{"compound": "Zr2TiN3(10-10) slab", "space_group": "P-3m1", "system": "8.2 Å film", "method": "PBEsol", "DOS near E_F (about ±0.2 eV) [states/eV per atom]": 0.551}
{"compound": "Li3PS2Se2", "space_group": "P-42_1m", "method": "SevenNet-l3i5 (machine-learned potential)", "average volume per atom [Å³/atom]": 21.8}
{"compound": "MnCoPdNi(110) slab", "space_group": "Pmm2", "system": "6.5 Å film", "method": "PBE", "mean nearest-neighbor separation [angstrom]": 2.478, "film thickness measured between the outermost atomic centers [angstrom]": 4.575, "shortest interatomic contact [angstrom]": 2.393}
{"compound": "Ge3N4", "space_group": "I-43d", "method": "HSE06@PBE", "theoretical E_gap [eV]": 2.96}
{"compound": "VW2N3", "space_group": "Amm2", "system": "(010) surface, 7.1 Å film", "method": "r2SCAN+SOC", "work function [eV]": 4.56}
{"compound": "NaCl-type HfC", "system": "neutral hydrogen interstitial, 32-atom cell", "method": "r2SCAN", "largest displacement of a host atom [angstrom]": 0.084}
{"compound": "K4Br3Cl", "space_group": "Im-3m", "method": "PBE", "isotropic aggregate V_P [km s⁻¹]": 3.154, "transverse sound velocity v_t of the polycrystalline aggregate [km s⁻¹]": 1.706, "elastic-constant Debye temperature T_D [K]": 178.7}
{"compound": "ordered Zr0.25Ti0.75Si2", "space_group": "Amm2", "system": "neutral zirconium-on-titanium antisite defect (site 1 of 2), 36-atom cell", "method": "r2SCAN", "DOS near E_F (about ±0.4 eV) [states/eV per atom]": 0.259}
{"compound": "Rb3B2Ta3O12", "space_group": "P-62m", "method": "PBEsol", "average volume per atom [Å³/atom]": 13.4}
{"compound": "Ta5Nb(100) slab", "space_group": "P2/m", "system": "8.5 Å film", "method": "PBEsol", "DOS near E_F (about ±0.2 eV) [states/eV per atom]": 1.271}
{"compound": "YScInN3(11-20) slab", "space_group": "P3m1", "system": "6.7 Å film", "method": "PET-OMAD-S (machine-learned potential)", "γ_surf [J m-2]": 1.98}
{"compound": "AlIn4GaSe6", "system": "sheet", "method": "PBEsol", "remark": "doubtful", "E_vac − E_VBM [eV]": 5.86}
{"compound": "spinel Cd2SnO4", "system": "neutral vacant tin site, 28-atom cell, from the pure elements", "method": "LDA", "formation energy [eV]": 10.27}
{"compound": "PtAuIn4(11-20) slab", "space_group": "R-3m", "system": "7.0 Å film", "method": "r2SCAN", "remark": "doubtful", "DOS near E_F (about ±0.2 eV) [states/eV per atom]": 0.439}
{"compound": "ordered Si0.5Ge2.5N4", "space_group": "Pm", "system": "substitutional cerium impurity at the germanium site (site 3 of 5), 20% Ce", "method": "r2SCANh", "theoretical largest eigenvalue gap in the neighborhood of the Fermi level [eV]": 2.533, "theoretical E_gap (HOMO-LUMO) [eV]": 2.533}
{"compound": "BiSbTe3", "system": "substitutional arsenic impurity at the tellurium site (next to 2 Bi and 4 Sb) in a sheet, 16.7% As", "method": "PBE+D3", "work function [eV]": 5.10}
{"compound": "ordered Si0.5Ge0.5", "space_group": "P-3m1", "system": "under -1.2% of biaxial strain in the (0001) plane", "method": "HSE06", "theoretical largest eigenvalue gap in the neighborhood of the Fermi level [eV]": 0.766, "theoretical E_gap (HOMO-LUMO) [eV]": 0.766, "measured": "Si0.5Ge0.5 (alloy, amorphous): optical gap = 1.45 eV (film, hydrogenated a-Si,Ge:H, about 50 at.% Ge, glow discharge, Tauc plot)"}
{"compound": "Si3C2Ge", "space_group": "Imm2", "system": "B substituting for C, 25% B", "method": "GFN1-xTB (tight binding)", "DOS near E_F (about ±0.4 eV) [states/eV per atom]": 0.102}
{"compound": "rock-salt SrS", "space_group": "Fm-3m", "method": "PBE", "mean electronic dielectric constant ε_∞": 4.651, "static refractive index n(0) averaged over directions": 2.156, "optical anisotropy Δn (n_e − n_o)": 0.000, "measured": "electronic permittivity = 4.4 (rock-salt), refractive index = 2.107 (at 589 nm, 298 K)"}
{"compound": "BaZn2P2", "space_group": "I4/mmm", "method": "r2SCAN", "lattice constant a [angstrom]": 4.002, "c lattice constant [angstrom]": 13.28, "D_calc [g/cm3]": 5.153, "mean nearest-neighbor separation [angstrom]": 2.652, "shortest interatomic contact [angstrom]": 2.466, "measured": "a = 4.019, c = 13.228 Å (diffraction)"}
{"compound": "α-SnS", "space_group": "Pnma", "system": "sheet, 2 layers", "method": "r2SCAN+rVV10", "CBM depth below vacuum [eV]": 3.31, "measured": "SnS (Pnma): electron affinity = 3.65 eV (single crystal, 300 K, XPS and IPES)"}
{"compound": "MnFePdPt5", "space_group": "Amm2", "method": "PBE", "formation energy [eV per atom]": -0.27}
{"compound": "spinel HgIn2S4", "method": "PBE+D3(BJ)", "formation energy [eV per atom]": -0.75}
{"compound": "CrVO4(110) slab", "space_group": "I4_1md", "system": "6.8 Å film", "method": "PBE", "largest on-site spin moment [Bohr magnetons]": 2.575}
{"compound": "ordered Hg0.5Zn0.5S", "space_group": "P3m1", "method": "HSE06@PBE", "theoretical E_gap [eV]": 1.45}
{"compound": "monoclinic Ga2O3(100) slab", "system": "18.2 Å film", "method": "r2SCAN", "E_vac − E_VBM [eV]": 7.39}
{"compound": "MgCdS2", "space_group": "R-3m", "system": "(11-20) surface, 11.4 Å film", "method": "HSE06@PBE", "E_vac − E_VBM [eV]": 5.80}
{"compound": "NbAs(100) slab", "space_group": "I4_1md", "system": "3.4 Å film", "method": "PBE", "γ_surf [J m-2]": 1.68}
{"compound": "ordered GaAs0.8Sb0.2", "space_group": "Cm", "method": "PBE", "average volume per atom [Å³/atom]": 25.1}
{"compound": "Mg2CdZnTe4", "space_group": "P1", "system": "neutral vacant zinc site (site 1 of 2), 32-atom cell", "method": "PBE", "mean outward displacement of first-shell atoms from the defect site [angstrom]": -0.038, "largest displacement of a host atom [angstrom]": 0.213}
{"compound": "ScCu2AlO4", "space_group": "P-3m1", "system": "neutral vacant oxygen site (next to 1 Cu and 3 Sc), 32-atom cell", "method": "HSE06", "theoretical largest eigenvalue gap in the neighborhood of the Fermi level [eV]": 2.165, "theoretical E_gap (HOMO-LUMO) [eV]": 2.165}
{"compound": "Be6TeS5", "space_group": "Cm", "method": "PBEsol", "G_Hill [GPa]": 60.05, "Hill-averaged Young's modulus [GPa]": 146.7, "largest normal-mode wavenumber at the simulation cell's Brillouin-zone center [1/cm]": 599.7, "ΔH_mix relative to BeS (F-43m) and BeTe (F-43m) [meV per atom]": 50.35, "Voigt-Reuss-Hill Poisson ratio ν_VRH": 0.222, "isotropic aggregate V_P [km s⁻¹]": 7.383}